Simulation summary

Within DD-RSH-CAM, wurtzite ZnS (P63mc) (+2% biaxial strain in the (10-10) plane, other dimensions held) is found to have a computed min. direct gap of 3.729 eV. Experimentally, unstrained ZnS (2H, P63mc) has a band gap of 3.91 eV (2 K, gap at Gamma). C$_4$GeSi$_3$ (P-4m2, tetragonal) (+3% uniaxial strain along [001]) was studied in mBJ, where its computed band gap equals 2.14 eV. Within r2SCAN+SOC, HfNb2N (P4/nmm) (+3% biaxial strain in the (001) plane, other dimensions held) is found to have an elastic strain energy of 35.25 meV/atom and a direction-averaged in-plane stress σ$_{ip}$ (positive for tension) of 11.49 GPa. Al$_4$As$_2$PSb (I-42m, tetragonal) (+2% uniaxial strain along [100]) was studied in GFN1-xTB (tight binding) (remark: without LO-TO splitting), where its highest Γ-point phonon frequency equals 411 cm^-1. Within hybrid DFT (HSE06), Sb$_3$Sc$_4$Se (Cmmm, orthorhombic) is found to have a mean atomic volume of 24.0 Å^3/atom. Within r2SCAN+D3(BJ)-ATM, α-Ga$_2$O$_3$ (-1.2% biaxial strain in the (10-10) plane) is found to have a mean high-frequency relative permittivity of 3.974 and a directionally averaged long-wavelength refractive index of 1.994. Experiment gives Ga2O3 (R-3c) a refractive index of 2.01 (film, 269 nm, at 633 nm, spectroscopic ellipsometry). Experiment gives unstrained Ga2O3 (α, corundum, R-3c) an electronic permittivity of 3.69. Within DFT (PBEsol), H$_2$HfSe (Pmn2$_1$, orthorhombic) (+1% uniaxial strain along [100]) (remark: doubtful: the gap is so narrow that the bands may be crossed or inverted) is found to have a computed min. direct gap of 0.361 eV. Within r2SCAN+rVV10, BaSrBiTaO6 (Cm) is found to have a computed band gap of 2.75 eV. Ag$_3$F$_3$O$_3$W (R3, rhombohedral) was studied in TM (remark: doubtful), where its direction-averaged hole mass m$_h$ (harmonic mean) equals 3.934 m0. GeLi$_2$O$_3$ (Cmc2$_1$, orthorhombic) (on the lattice of Li2SiO3) was studied in hybrid DFT (HSE06), where its computed band gap equals 5.87 eV. Measurements on unstrained GeLi2O3 (Cmc21) find an optical gap of 6.0 eV. Within DFT-LDA, CdMgSeTe$_2$Zn (C2, monoclinic) is found to have a computed min. direct gap of 1.135 eV. Within DFT (PBEsol), F$_5$KRbSc (Pmmm, orthorhombic) is found to have a static dielectric constant ε$_0$ of 14.6. Within PET-MAD-S 1.6 (machine-learned potential), BBiS$_4$Sr (C2/m, monoclinic) is found to have a mean atomic volume of 23.8 Å^3/atom. Al$_2$Ga$_3$N$_4$P (R3m, rhombohedral) was studied in hybrid DFT (HSE06), where its electronic density of states near the Fermi level (within about 0.2 eV) equals 0.049 states/eV per atom. Al$_3$As$_3$GaP (Amm2, orthorhombic) (+3% biaxial strain in the (001) plane, other dimensions held) was studied in GLLB-SC, where its computed band gap equals 1.62 eV. CSSc$_2$ (R3m, rhombohedral) was studied in DFT (r2SCAN), where its mean atomic volume equals 15.5 Å^3/atom.